1. Pb2CGe (P3m1), at 4 GPa: rev-vdW-DF2 density of states within about 0.4 eV of the Fermi level 0.370 states/eV per atom
2. V2S3Se (P-6m2), P-6m2 order with 20% unlike pairs: LDA density of states within about 0.4 eV of the Fermi level 0.692 states/eV per atom, spin polarisation near the Fermi level -6.02 %, largest spin moment on one atom 0.512 μB
3. Si7C3Ge4 (R3m, #160): LDA density of states within about 0.4 eV of the Fermi level 0.126 states/eV per atom
4. CoNi3Si8 (Cmmm, #65), (001) biaxial strain, ε∥ = +3%, ε⊥ = 0: GGA-PBE density of states within about 0.4 eV of the Fermi level 0.262 states/eV per atom, energy relative to the unstrained cell 24.47 meV/atom, mean in-plane stress, positive in tension 9.240 GPa
5. Nb3WSe8 (Imm2, #44): GFN1-xTB (tight binding) (remark: doubtful: this method may have relaxed the cell to another structure than the given one) density of states within about 0.4 eV of the Fermi level 0.748 states/eV per atom
6. MnBi (P63/mmc, #194), collinear AFM, moments changing sign from one (0001) plane to the next: GGA-PBE density of states within about 0.4 eV of the Fermi level 0.855 states/eV per atom, largest spin moment on one atom 3.527 μB, energy relative to the ferromagnetic start 153.6 meV per Mn atom [experiment: MnBi (P63/mmc): ordered moment 3.5 μB (single crystal, for Mn, 300 K, single-crystal neutron diffraction)]
7. CrMoN2 (Pnnm, #58): r²SCAN (remark: doubtful: the cells may differ in a second way, such as a distortion that only some of them made, so their differences needn't come from the stated change) density of states within about 0.4 eV of the Fermi level 0.577 states/eV per atom
8. PtSi (Pnma, #62), same cell size and shape as TiSi: LDA density of states within about 0.4 eV of the Fermi level 0.481 states/eV per atom
9. HfNbO4 (Pmmn, #59), under biaxial strain of +1.5% in the (001) plane: r2SCAN+rVV10 (remark: doubtful: the average over energy may be far from the value at the Fermi level itself, and can even change the other way) density of states within about 0.4 eV of the Fermi level 0.501 states/eV per atom
10. MoSeO4 (P2/m, #10), under 5 GPa: LDA density of states within about 0.4 eV of the Fermi level 0.452 states/eV per atom, largest spin moment on one atom 0.914 μB
11. ordered MoHf0.5Ti0.5O4 (Immm, #71): GGA-PBE density of states within about 0.4 eV of the Fermi level 0.417 states/eV per atom, spin polarisation near the Fermi level 71.37 %, largest spin moment on one atom 1.497 μB
12. ZrTi4Nb3N8 (R3m, #160), under 20 GPa: optB88-vdW density of states within about 0.4 eV of the Fermi level 0.390 states/eV per atom
13. Co3Ni2Si10 (C2/m, #12), under +2.25% shear between [010] and [001]: r²SCAN density of states within about 0.4 eV of the Fermi level 0.193 states/eV per atom
14. TiMo3Co8 (P-4m2), +1% biaxial strain in the (001) plane: GGA-PBEsol density of states within about 0.4 eV of the Fermi level 1.601 states/eV per atom, spin polarisation near the Fermi level -12.04 %, largest spin moment on one atom 0.548 μB, energy relative to the unstrained cell 2.749 meV/atom, mean in-plane stress, positive in tension 4.111 GPa
15. V2Al (P42/mnm, #136): GGA-PBE density of states within about 0.4 eV of the Fermi level 1.006 states/eV per atom, shear modulus (Hill average) 82.32 GPa, Young's modulus (Hill average) 210.4 GPa, elastic constant C11 268.3 GPa, elastic constant C12 104.0 GPa, elastic constant C13 101.3 GPa
16. ordered Ta0.5Nb0.5C (P-6, #174): LAK density of states within about 0.4 eV of the Fermi level 0.421 states/eV per atom